DFT results

SnGePb₄ (Cm) (-3% uniaxial strain along [010]) was studied in DFT (PBEsol), where its volume per atom equals 36.4 A^3/atom. Mo₂S₃ (P2₁/m) (+0.5% uniaxial strain along [010]) was studied in PET-OMat-S (machine-learned potential), where its volume per atom equals 16.7 A^3/atom. When unstrained Mo2S3 (P21/m) is measured, the volume is 16.48 Å³/atom (diffraction). Within r²SCAN+D3(BJ), C₂₄H₁₂B₂N₄S₄ (P1̄) (at 1 GPa) is found to have a volume per atom of 11.3 A^3/atom. Measurements on C24H12B2N4S4 (P-1) at ambient pressure find a volume of 12.65 Å³/atom (173 K, diffraction). Within r²SCAN+rVV10, SnNbTi₂ (P4₂/mmc) is found to have a volume per atom of 18.1 A^3/atom. Within PET-OMat-S (machine-learned potential), Ta₄BC (P4/mbm) is found to have a volume per atom of 13.5 A^3/atom. TiLi₂Ag₂S₄ (I4̄2m) (-1% uniaxial strain along [001]) was studied in DFT (PBEsol), where its volume per atom equals 20.1 A^3/atom. Fe2NiB3 (R32) was studied in r2SCAN meta-GGA (remark: doubtful: a missing or small moment may come from starting with too little spin, or none), where its volume per atom equals 8.3 A^3/atom. NiNb₄ (Fmmm) was studied in DFT (PBEsol), where its volume per atom equals 16.0 A^3/atom. Within DFT (PBEsol), Ga4NAs3 (Cm) (at 5 GPa) is found to have a volume per atom of 18.4 A^3/atom. SrP (C2/m) was studied in r2SCAN meta-GGA, where its volume per atom equals 31.4 A^3/atom. Experiment gives SrP (P-62m) a volume of 28.14 Å³/atom (diffraction). Ni₇PdPt₄ (P1̄) was studied in PET-OMat-S (machine-learned potential), where its volume per atom equals 12.9 A^3/atom. PtSbSe (Pmn2₁) was studied in DFT-LDA, where its volume per atom equals 22.0 A^3/atom.